Computed values

We ran PBE+D3(BJ) on WMoS4 (P-6m2) (biaxially strained by +2% in the (0001) plane, cell otherwise fixed) and found that its lowest optical-branch frequency at the BZ center (negative for an imaginary mode) is 30.61 cm-1 and its average ε∞ is 12.33.

We ran PBE+U on GdPb2Sn3 (P-42_1m) and found that its maximum site-projected spin moment is 7.050 μB.

We ran PBEsol on Zn3PSb (Pmm2) (-1.2% (001) biaxial strain) (remark: doubtful) and found that its elastic strain energy is 2.155 meV/atom.

When TiNbCo6 (P4/mmm) (-0.75% biaxial strain in the (001) plane) is calculated with r2SCAN, the length of lattice vector a is 3.547 Å, the c lattice constant is 7.185 Å, the D_calc is 9.079 g/cm³, the mean distance to the closest neighbouring atom is 2.507 Å, the minimum first-shell distance around Nb is 2.508 Å and the maximum first-shell bond length around niobium is 2.543 Å.

When Cd2HfSiN4 (Pc) is calculated with PBE, the D_calc is 7.227 g/cm³, the mean distance to the closest neighbouring atom is 1.961 Å, the length of lattice vector a is 5.612 Å, the lattice constant b is 6.995 Å, the c lattice constant is 5.707 Å and the conventional unit cell angle β is 90.42 deg.

We ran LDA on HfMn6Sn6 (P6/mmm) (FM) and found that its net spin moment is 0.98 Bohr magnetons per atom.

We ran PBE+D3 on CsSnBrI2 perovskite (P4/mmm) and found that its calculated minimum direct band gap is 0.335 eV. When CsSnBrI2 (alloy, Pm-3m) is measured, the band gap is 1.41 eV (film, 295 K, diffuse reflectance).

We ran PET-OMat-S (machine-learned potential) on Sn2S3Se (Ima2) and found that its volume is 25.1 Å^3/atom.

When RbKHgO2 (I4mm) (-2.4% uniaxial deformation along [001]) is calculated with PBE, the elastic strain energy is 2.938 meV/atom and the σ_uniaxial (tensile > 0) is -1.625 GPa.

We ran PET-MAD-S 1.6 (machine-learned potential) on TaSi7C8 (R3m) and found that its shear modulus (VRH average) is 152.1 GPa, its Young's modulus (Voigt–Reuss–Hill average) is 365.8 GPa, its stiffness matrix element C11 is 442.0 GPa, its stiffness matrix element C12 is 87.48 GPa, its stiffness matrix element C13 is 72.59 GPa and its stiffness matrix element C33 is 495.4 GPa.

When Ru2CoNiPt4 (R-3m) is calculated with WC, the calculated band gap is 0.00 eV.

We ran r2SCAN on matlockite-type BaFCl (P4/nmm) (remark: without LO-TO splitting) and found that its top zone-centre optical mode is 286 cm-1.

When ScPb2BiO6 (Fm-3m) is calculated with HSE06, the calculated band gap is 3.24 eV.

When RbAsF6 (rubidium hexafluoroarsenate(V)) (R-3) is calculated with PBE, the D_calc is 3.160 g/cm³ and the mean distance to the closest neighbouring atom is 1.926 Å.

We ran r2SCAN on cubic potassium hexabromostannate(IV) and found that its volume is 33.4 Å^3/atom.

When InGa3Al2N6 (P-4m2) (-2.25% (110) biaxial strain) is calculated with PBE, the length of lattice vector a is 3.238 Å, the c lattice constant is 13.46 Å, the D_calc is 5.442 g/cm³, the mean distance to the closest neighbouring atom is 1.947 Å, the minimum first-shell distance around In is 2.128 Å and the maximum first-shell bond length around indium is 2.128 Å.

When HfZr2TiO8 (P-4m2) is calculated with PBE (remark: doubtful: it includes the strain energy of another functional's geometry), the E_f is -3.40 eV/atom.

When HfTiNb2C2N2 (P3m1) (+2% uniaxial deformation along [11-20], cell otherwise fixed) is calculated with CHGNet 0.3.0 (machine-learned potential), the elastic strain energy is 4.922 meV/atom and the σ_uniaxial (tensile > 0) is 6.478 GPa.

We ran r2SCAN+D3(BJ)-ATM on InGa3N3As (Amm2) and found that its volume is 14.8 Å^3/atom.

We ran PBEsol on Zn2STe (P3m1) (-2.25% (11-20) biaxial strain) and found that its strain perpendicular to the (11-20) plane is 2.070 %.

We ran r2SCAN+D3(BJ) on Sb4S3Se3 (Pm) (+1% uniaxial deformation along [010]) and found that its electron effective mass is 0.39 mₑ.

We ran PET-OMat-S (machine-learned potential) on Ga4AlP2As3 (I-4m2) (remark: without LO-TO splitting) and found that its top zone-centre optical mode is 382 cm-1.

When WMo2Si6 (C222) (+2% (010) biaxial strain) is calculated with PBEsol, the volume is 13.7 Å^3/atom.

When GeSi5 (Imm2) (at 8 GPa) is calculated with GFN1-xTB (tight binding), the lowest optical-branch frequency at the BZ center (negative for an imaginary mode) is 83.60 cm-1.